3R-zirconium(II) chloride; LAK; enthalpy of formation -2.00 eV atom⁻¹; vs experiment: ZrCl2 (phase not stated): formation enthalpy -502 kJ/mol (298.15 K)
C15 TaV2; r²SCAN+D3; enthalpy of formation -0.12 eV atom⁻¹
bismuth zinc oxyborate (space group Pba2); r2SCAN; enthalpy of formation -1.93 eV atom⁻¹
Y-211 (Y-211); RPBE; enthalpy of formation -2.52 eV atom⁻¹; vs experiment: formation enthalpy -2660 kJ/mol (orthorhombic Pnma, 298 K, dissolution calorimetry)
cubic Laves phase NbCo2; HSEsol; enthalpy of formation 0.03 eV atom⁻¹; vs experiment: formation enthalpy -13.7 kcal/mol, or -0.198 eV/atom (298 K)
Tl4Ta2S11 (space group P-1); r2SCAN; enthalpy of formation -0.68 eV atom⁻¹
half-Heusler LiCdP; MS2; enthalpy of formation -0.46 eV atom⁻¹
K4Nb2S11 (space group Pca21); SCAN; enthalpy of formation -1.08 eV atom⁻¹
smithsonite (zinc(II) carbonate) (space group R-3c); r2SCAN; enthalpy of formation -1.57 eV atom⁻¹; vs experiment: formation enthalpy -812.78 kJ/mol (smithsonite, 298 K)
monoclinic molybdenum(IV) oxide (space group P21/c); PBE+D3; enthalpy of formation -1.93 eV atom⁻¹; vs experiment: formation enthalpy -588.9 kJ/mol (298 K)
β-beryllium diiodide; PET-MAD (a learned potential that was trained on r²SCAN), at its own relaxed structure and not DFT's; enthalpy of formation -0.67 eV atom⁻¹; vs experiment: BeI2 (phase not stated): formation enthalpy -192.5 kJ/mol (298.15 K)
lithium trivanadate (space group P21/m); PBEsol; enthalpy of formation -2.36 eV atom⁻¹
rubidium iron molybdate (space group P-3m1); PBE; enthalpy of formation -1.91 eV atom⁻¹
spessartine garnet Mn3Al2Si3O12; vdW-DF2; enthalpy of formation -2.66 eV atom⁻¹; vs experiment: formation enthalpy -5695 kJ/mol (polycrystal)
orthorhombic silver(I) sulfate (space group Fddd); optB86b-vdW; enthalpy of formation -0.90 eV atom⁻¹; vs experiment: formation enthalpy -715 kJ/mol (orthorhombic, 298 K)
Cr5Ge3 (space group I4/mcm); MACE-MPA-0 (a learned potential that was trained on PBE), at its own relaxed structure and not DFT's; enthalpy of formation 0.01 eV atom⁻¹